Within DD-RSH-CAM, a neutral missing oxygen atom (v_{O}) in YSiO in R-3m (24-atom cell) (remark: doubtful) is found to have a calculated largest spacing between adjacent energy levels near the Fermi level of 0.712 eV. ordered Cd0.5Zn0.5S0.75Te0.25 in Pm was studied in mBJ, where its calculated largest spacing between adjacent energy levels near the Fermi level equals 2.008 eV and its calculated energy of the lowest unoccupied state relative to the highest occupied state equals 2.008 eV. Within B1WC, ZnCdMgO3 in P2/m is found to have a calculated largest spacing between adjacent energy levels near the Fermi level of 1.882 eV and a calculated energy of the lowest unoccupied state relative to the highest occupied state of 1.882 eV. Within r2SCAN+rVV10, a neutral missing indium atom (v_{In}) (site 2 of 2) in GaIn3Sc2N6 in C2/m (36-atom cell) (remark: doubtful: the cells may differ in a second way, such as a distortion that only some of them made, so their differences needn't come from the stated change) is found to have a calculated largest spacing between adjacent energy levels near the Fermi level of 1.151 eV and a calculated energy of the lowest unoccupied state relative to the highest occupied state of 0.000 eV. Within GGA-PBEsol, a neutral missing nitrogen atom (v_{N}) (next to 3 Al and 1 In) in ordered In0.25Al0.75N in Amm2 (32-atom cell) is found to have a calculated largest spacing between adjacent energy levels near the Fermi level of 2.194 eV and a calculated energy of the lowest unoccupied state relative to the highest occupied state of 0.000 eV. Bi2MgO6 in P42/mnm was studied in HISS+SOC (remark: doubtful), where its calculated largest spacing between adjacent energy levels near the Fermi level equals 2.384 eV. Experiment gives Bi2MgO6 (P42/mnm) a band gap of 1.61 eV (trirutile). Within HSE, a neutral missing bismuth atom (v_{Bi}) (site 1 of 2) in Bi2Se3 in P21/m (40-atom cell) is found to have a calculated largest spacing between adjacent energy levels near the Fermi level of 1.387 eV and a calculated energy of the lowest unoccupied state relative to the highest occupied state of 0.000 eV. Experimentally, undoped Bi2Se3 (tetradymite type, R-3m) has a band gap of 0.28 eV. Within PBE0, 4H-SnS2 is found to have a calculated largest spacing between adjacent energy levels near the Fermi level of 2.821 eV and a calculated energy of the lowest unoccupied state relative to the highest occupied state of 2.821 eV. As measured, SnS2 (P63mc) has a band gap of 2.22 eV (4-layer polytype, optical absorption). A neutral tellurium-on-selenium antisite (Te_{Se}) in Fr3TeSe in P-6 (30-atom cell) was studied in HSE, where its calculated largest spacing between adjacent energy levels near the Fermi level equals 1.765 eV and its calculated energy of the lowest unoccupied state relative to the highest occupied state equals 1.765 eV. Within HSE, Al substituting for Fe in FePO4 in C2221 (1 in 4) (remark: not the ground state) is found to have a calculated largest spacing between adjacent energy levels near the Fermi level of 4.289 eV, a calculated energy of the lowest unoccupied state relative to the highest occupied state of 4.289 eV, a net magnetic moment of the simulation cell (spin only) of 15 Bohr magnetons and a maximum local spin moment of 4.051 Bohr magnetons. Within r²SCAN, Ga substituting for Mg in MgAu2F8 in P21/c (1 in 4) is found to have a calculated largest spacing between adjacent energy levels near the Fermi level of 1.984 eV and a calculated energy of the lowest unoccupied state relative to the highest occupied state of 0.000 eV. Zn3SSe2 in P3m1 was studied in GGA-PBEsol, where its calculated largest spacing between adjacent energy levels near the Fermi level equals 1.348 eV and its calculated energy of the lowest unoccupied state relative to the highest occupied state equals 1.348 eV. Ga3Al4P6As in R3m was studied in HSEsol, where its calculated largest spacing between adjacent energy levels near the Fermi level equals 1.724 eV and its calculated energy of the lowest unoccupied state relative to the highest occupied state equals 1.724 eV. Within HISS, ordered Cd0.5Zn0.5Se0.75Te0.25 in R3m is found to have a calculated largest spacing between adjacent energy levels near the Fermi level of 1.704 eV and a calculated energy of the lowest unoccupied state relative to the highest occupied state of 1.704 eV. Within r2SCAN+D3(BJ)-ATM, a neutral missing zirconium atom (v_{Zr}) in ZrCs2Se3 in Cmcm (24-atom cell) is found to have a calculated largest spacing between adjacent energy levels near the Fermi level of 0.680 eV and a calculated energy of the lowest unoccupied state relative to the highest occupied state of 0.680 eV. A neutral P-on-Al antisite (site 1 of 5) in Al4P3As in Amm2 (32-atom cell) was studied in DD-PBE0, where its calculated largest spacing between adjacent energy levels near the Fermi level equals 0.793 eV and its calculated energy of the lowest unoccupied state relative to the highest occupied state equals 0.280 eV. Within GW (G₀W₀@PBE), Ga2B3N5 in Cm is found to have a calculated largest spacing between adjacent energy levels near the Fermi level of 4.041 eV and a calculated energy of the lowest unoccupied state relative to the highest occupied state of 4.041 eV. S substituting for O in RaSrNiWO6 in F-43m (1 in 24) was studied in r²SCAN (remark: not the ground state), where its calculated largest spacing between adjacent energy levels near the Fermi level equals 1.501 eV and its calculated energy of the lowest unoccupied state relative to the highest occupied state equals 1.501 eV. GaIn2P2Sb in Cm was studied in r²SCAN, where its calculated largest spacing between adjacent energy levels near the Fermi level equals 0.294 eV and its calculated energy of the lowest unoccupied state relative to the highest occupied state equals 0.294 eV. Within HSE, mercury substituting for indium (Hg_{In}) (site 1 of 2) in Al2GaIn3Sb6 in P2 (1 in 6) is found to have a calculated largest spacing between adjacent energy levels near the Fermi level of 0.651 eV and a calculated energy of the lowest unoccupied state relative to the highest occupied state of 0.000 eV. Within HSE, cadmium substituting for gallium (Cd_{Ga}) (site 3 of 4) in Ga6PSb5 in Pmm2 (1 in 24) is found to have a calculated largest spacing between adjacent energy levels near the Fermi level of 0.390 eV and a calculated energy of the lowest unoccupied state relative to the highest occupied state of 0.000 eV. Within HSE, Se substituting for Te (site 2 of 3) in BaLaCuTe3 in Pnma (8.33% Se) is found to have a calculated largest spacing between adjacent energy levels near the Fermi level of 1.415 eV and a calculated energy of the lowest unoccupied state relative to the highest occupied state of 1.415 eV. Within HSE12, a neutral missing calcium atom (v_{Ca}) (site 1 of 2) in Ca2GeS4 in P21 (28-atom cell) is found to have a calculated largest spacing between adjacent energy levels near the Fermi level of 3.792 eV and a calculated energy of the lowest unoccupied state relative to the highest occupied state of 3.792 eV. Li substituting for Hg in Mg3Cd2HgTe6 in P3m1 (1 in 4) was studied in r²SCAN (remark: doubtful: the moment doesn't fit the electron count, so bands are partly filled on this k-mesh), where its calculated largest spacing between adjacent energy levels near the Fermi level equals 1.287 eV and its calculated energy of the lowest unoccupied state relative to the highest occupied state equals 0.000 eV.